Crystal; Space group; Case; Functional; Remark; Highest-frequency Γ mode without LO–TO splitting [1/cm]; experiment
SnPbSi2O8; Cmmm; -; PET-OMAD-S (machine-learned potential); without LO-TO splitting; 791; -
zirconium orthogermanate (ZrGeO4); C2221, orthorhombic; -; rigid-ion Morse (force field); without LO-TO splitting; 1057; ZrGeO4 (I41/a): highest zone-centre phonon 802 cm⁻¹ (powder, Raman spectroscopy)
PdTi5; Cmmm, orthorhombic; +3% uniaxial strain along [100], other dimensions held; MACE-MPA-0 (machine-learned potential); without LO-TO splitting; 201; -
AlBiF6; R-3, rhombohedral; at 12 GPa; PBEsol; without LO-TO splitting; 620; -